Simulation summary

[r2SCAN meta-GGA] Ga5Al2P4As3 (R3m, #160): a = 3.924 Å, lattice parameter c = 67.29 Å, ρ = 4.171 g/cm3, mean NN distance = 2.385 Å
[MACE-MPA-0+D3(BJ) (machine-learned potential)] Ga2Al3As3Sb2 (Imm2, #44): enthalpy of formation = -0.24 eV/atom
[GGA-PBEsol] KRbLi2Te2 (P4mm): highest phonon frequency at q = 0 for the cell used in the calculation = 326.6 cm^-1
[HSE06 hybrid DFT] Ag2CuAl (Pmmm, #47) (remark: without LO-TO splitting): highest optical phonon frequency at Γ = 227 cm^-1
[SCAN+rVV10] Al2B (P-3m1, #164): electronic density of states near the Fermi level (within about 0.2 eV) = 0.254 states/eV per atom
[GGA-PBEsol] CoNi2Ga (P4/mmm, #123), -1% uniaxial strain along [001]: magnetization M = 0.47 μB per atom
[GGA-PBEsol] Hg4SiGe3Te4 (P3m1), -1.5% biaxial strain in the (0001) plane (remark: doubtful): E_strain = 2.245 meV atom⁻¹
[HISS] SnZr3 (I4/mmm, #139): calculated band-gap energy = 0.00 eV; vs measured: SnZr3 (A15, Pm-3n): band gap 0 eV (a metal, no gap)
[HSE06 hybrid DFT] In4AlP3Sb2 (Imm2, #44), at 8 GPa: calculated band-gap energy = 1.09 eV
[r2SCAN+rVV10] HfZrPtTe4S2 (Cm): electronic density of states near the Fermi level (within about 0.4 eV) = 0.322 states/eV per atom
[WC] Cu2InBSe4 (I-4): hole effective mass (harmonic mean over directions) = 0.186 m0
[mBEEF] MoSi2-type Au2Al, +3% biaxial strain in the (110) plane (remark: doubtful): E_strain = 15.12 meV atom⁻¹
[SCAN] TiAg3S4 (P-43m, #215): electronic density of states near the Fermi level (within about 0.2 eV) = 0.596 states/eV per atom
[DFT-LDA] SrLi2S2 (P-3m1): minimum optical phonon frequency ω_min at the Γ point (imaginary modes negative) = 164.1 cm^-1
[WC] Cu4ZnAl (C2/m), +1.5% biaxial strain in the (100) plane: electronic density of states near the Fermi level (within about 0.2 eV) = 0.274 states/eV per atom
[r2SCAN meta-GGA] TaNi2Al (Fm-3m, #225), +0.5% biaxial strain in the (001) plane: electronic density of states near the Fermi level (within about 0.2 eV) = 0.550 states/eV per atom, ⟨v_F⟩ = 3.833 10⁵ m/s, E_strain = 0.296 meV atom⁻¹, mean in-plane stress (negative in compression) = 0.807 GPa
[GLLB-SC] CsMgBr3 (P63/mmc), on the lattice of CsMgCl3: calculated band-gap energy = 7.69 eV
[HSEsol] Ta2NbWGe2Si6 (I4mm): calculated band-gap energy = 0.00 eV
[DFT-LDA] Ge3Si4 (R3m, #160): cell volume per atom = 20.5 Å3/atom
[HISS] Ag2NiO2 (R-3m, #166) (remark: doubtful: it relaxed to a cell whose proportions differ from the given one's by over 8%): magnetization M = 0.33 μB per atom
[HSE06 hybrid DFT] γ-Mg2SiO4, +3% biaxial strain in the (110) plane: calculated band-gap energy = 6.25 eV; vs measured: unstrained Mg2SiO4 (forsterite, Pnma): optical gap 7.5 eV (single crystal, onset of absorption, possibly excitonic, band gap may be higher, optical transmission)
[GGA-PBEsol] CsBrF6 (R-3m, #166): cell volume per atom = 18.5 Å3/atom; vs measured: CsBrF6 (R-3): volume 17.48 Å³/atom (diffraction)
[PET-OMat-S+D3(BJ) (machine-learned potential)] GeBiTe3 (R-3, #148), +4.5% uniaxial strain along [1-100]: minimum optical phonon frequency ω_min at the Γ point (imaginary modes negative) = 27.07 cm^-1
[HSE06 hybrid DFT] PdPtAuCu2 (Cm), at 2.5 GPa: cell volume per atom = 14.2 Å3/atom
[DFT-LDA] B2 RuAl (Pm-3m): cell volume per atom = 12.9 Å3/atom; vs measured: volume 13.39 Å³/atom (diffraction)
[r2SCAN meta-GGA] Bi4S5Te (C2/m, #12): CBM effective mass = 0.21 m0
[HSE06 hybrid DFT] PdGaO2 (R-3m, #166) (remark: without LO-TO splitting): highest optical phonon frequency at Γ = 744 cm^-1
[r2SCAN meta-GGA] CuZnIn (F-43m, #216): ρ(300 K) = 5.0 μΩ-cm
[GGA-PBEsol] MgWO4 (P21/c, #14): cell volume per atom = 27.1 Å3/atom; vs measured: MgWO4 (P2/c): volume 11.00 Å³/atom (diffraction)
[HSE06 hybrid DFT] Mo5Pt3 (Cmmm): bulk modulus K = 302 GPa
[PBEsol+D3(BJ)] SnGe3Se8 (C2, #5): hole effective mass (harmonic mean over directions) = 0.392 m0
[r2SCAN meta-GGA] Si7C (Pmm2, #25), on the lattice of Ge7C: mean NN distance = 2.223 Å, average distance from the Si site to its first coordination shell = 2.363 Å